| compound | symmetry | case | observed | theory | remark | result |
|---|---|---|---|---|---|---|
| orthorhombic strontium gallium telluride (SrGa2Te4) | Cccm | - | volume 32.54 Å³/atom (diffraction) | r2SCAN | - | volume 33.8 Å³ per atom |
| tetragonal In4SnSb2Se | I-42m | (101)-oriented surface | - | r2SCAN+rVV10 | - | surface energy 0.61 J/m² |
| monoclinic calcium bismuth fluoride (Ca2BiF) | P21/c | - | - | HSE06 | - | volume 26.5 Å³ per atom |
| Ag2ZnSnS4 | I-42m | - | - | r2SCAN | - | lattice thermal conductivity along a at 300 K by the Boltzmann equation in r2SCAN 1.60 W/(m K); lattice thermal conductivity along b at 300 K by the Boltzmann equation in r2SCAN 1.60 W/(m K); lattice thermal conductivity along c at 300 K by the Boltzmann equation in r2SCAN 0.87 W/(m K); free path beyond which half of the heat is carried at 300 K by the Boltzmann equation in r2SCAN 7.4 nm; mean lattice thermal conductivity with one isotope of each element at 300 K by the Boltzmann equation in r2SCAN 1.37 W/(m K); share of the heat-carrying phonons' scattering that is by four-phonon collisions at 300 K by the Boltzmann equation in r2SCAN 30.9 % |
| spinel ZnIn2O4 | Fd-3m | (100) surface | - | r2SCAN | - | surface energy 1.15 J/m² |
| cubic bismuth osmium oxide (Bi12OsO20) | I23 | - | - | r2SCAN | - | formation energy -1.21 eV per atom |
| rhombohedral titanium nitride (Ti3N2) | R-3c | - | - | PBEsol | - | bulk modulus 244 GPa |
| chalcopyrite ZnSnAs2 | - | - | band gap 0.67 eV | r2SCAN+rVV10 | - | theoretical least direct gap 0.38 eV |
| Hf6CN2 | P-31m | - | - | r2SCAN, for the best-conducting or the mean polarisation | above a zero of ε1 at 1.78 eV that is too damped to count | energy of the lowest plasmon for the best-conducting or the mean polarisation 19.37 eV |
| MgZnTeSe | R3m | - | - | DD-RSH-CAM with spin-orbit coupling | - | theoretical excess of the least direct gap over the band gap by DD-RSH-CAM 0.00 eV |
| pyrochlore Gd2Ru2O7 | - | - | - | r2SCAN | - | volume 12.2 Å³ per atom |
| orthorhombic Sc-Ni-Zn compound Sc3Ni3Zn | Cmcm | (011)-oriented surface, no spin | - | r2SCAN | - | work function 3.17 eV |
| cubic ordered Sr0.25Ca0.75O | Pm-3m | - | - | r2SCAN | - | lattice thermal conductivity in its best direction at 300 K by the Boltzmann equation in r2SCAN 10.97 W/(m K) |
| orthorhombic gallium aluminum nitride (GaAl2N3) | Cmc21 | - | GaAl2N3 (alloy, P63mc): band gap 4.87 eV (film, optical transmittance and reflectance) | G0W0 with spin-orbit coupling | - | theoretical band gap 5.37 eV |
| tetragonal cesium copper magnesium sulfide (CsCuMgS2) | I-4m2 | bands: r2scan, direction: fastest, kelvin: 300, field: 100, length: 50 | - | Monte Carlo on r2SCAN's valleys | - | maximum drift velocity of electrons 1.07 10⁷ cm/s; field at which electrons reach 90% of their maximum velocity 100 kV/cm; field at the electrons' peak velocity 150 kV/cm; fall of the electrons' velocity between the field of its maximum and twice that field 24 %; drift velocity of electrons at 100 kV/cm 0.94 10⁷ cm/s; mean energy of electrons at 100 kV/cm 0.130 eV |
| CaGeTe2 | Pm | - | - | r2SCAN+rVV10 | - | bulk modulus 35 GPa |
| cubic thulium gold antimonide (Tm3Au3Sb4) | I-43d | (211)-oriented surface | - | r2SCAN | may be polar | surface energy 0.96 J/m² |
| rhombohedral scandium titanium nitride (Sc3Ti5N8) | R-3m | - | - | r2SCAN | - | phonon-limited resistivity at 300 K along the best direction in r2SCAN, with any correction for spin-orbit coupling 24.09 μΩ cm |
| alpha-GaPO4 | - | - | - | BSE on r2SCAN | - | linear dichroism of the O K edge 0.90 Mb; depth of the O K edge's first peak under the conduction band by the Bethe-Salpeter equation 1.8 eV |
| monoclinic bismuth scandium selenide (Bi3ScSe6) | P21/m | - | - | HSE06 | - | theoretical least direct gap 1.43 eV |
| monoclinic hafnium carbide (Hf6C5) | C2/m | (131)-oriented surface | - | r2SCAN | - | surface energy 2.00 J/m² |
| LaP2 | Cc | - | - | strained cells' stresses (r2SCAN) | - | longitudinal modulus, as AMSET was given it 128 GPa |
| monoclinic yttrium rhenium oxide (Y5Re2O12) | C2/m | - | - | r2SCAN | - | volume 13.1 Å³ per atom |
| cubic Cu3AsS4 | P-43m | - | - | HSE06 | - | magnetic moment 0.00 μB per atom |